Calculated properties

Zr4Rh2N (#227), without spin polarization / DFT (r2SCAN) / mean atomic volume: 17.0 A^3/atom
Ta6C5 (#12) / DFT (r2SCAN) / mean atomic volume: 11.9 A^3/atom
Hg4MnIn2Te8 (#119) / r2SCAN+rVV10 / mean atomic volume: 34.2 A^3/atom
BaIr (#166) / r2SCAN+rVV10 / mean atomic volume: 35.5 A^3/atom
BiCuTe2 (P3m1) / r2SCANh / mean atomic volume: 29.6 A^3/atom
Zn2GeSiAs4 (#82) / DFT (r2SCAN) / mean atomic volume: 22.0 A^3/atom
NiMo17N36 (#160) / DFT (r2SCAN) / mean atomic volume: 9.4 A^3/atom
Cd3Zn8BeTe12 (#1) / HSEsol / mean atomic volume: 28.8 A^3/atom
Ti3Cu4Al2 (#164) / DFT (r2SCAN) / mean atomic volume: 13.9 A^3/atom
NbCoBe (#74) / DFT (PBEsol) / mean atomic volume: 11.6 A^3/atom
NaLaTe2 (#166) / DFT (r2SCAN) / mean atomic volume: 35.0 A^3/atom
CrMnCoSi (#216) / DFT (r2SCAN) / mean atomic volume: 11.2 A^3/atom
Be2GeSiP4 (I-4) / hybrid DFT (HSE06) / mean atomic volume: 17.0 A^3/atom
TeF4 (#19) / DFT (r2SCAN) / mean atomic volume: 15.6 A^3/atom [measured: volume 16.07 Å³/atom (diffraction)]
Cs2GeO2 (P-1) / r2SCAN+rVV10 / mean atomic volume: 25.2 A^3/atom
Lu6MgZrTa8O32 (#5), without spin polarization / r2SCANh / mean atomic volume: 12.0 A^3/atom
SrGa2O4 (#62) / DFT (r2SCAN) / mean atomic volume: 11.0 A^3/atom [measured: SrGa2O4 (P21/c): volume 14.42 Å³/atom (diffraction)]
CdZn7Se8 (#216) / hybrid DFT (HSE06) / mean atomic volume: 23.9 A^3/atom
Sc2S (#166) / r2SCAN+rVV10 / mean atomic volume: 20.4 A^3/atom
WRu7 (Fm-3m) / DFT (r2SCAN) / mean atomic volume: 13.8 A^3/atom
AlSiTe (#166) / HSE06+D3 / mean atomic volume: 25.8 A^3/atom
Ba2CuF6 (#64) / r2SCAN+U+rVV10 / mean atomic volume: 14.8 A^3/atom [measured: volume 15.09 Å³/atom (diffraction)]
MnSn2Te4 (#166) / r2SCAN+rVV10 / mean atomic volume: 29.9 A^3/atom
Ti3AsN (#63) / DFT (r2SCAN) / mean atomic volume: 13.2 A^3/atom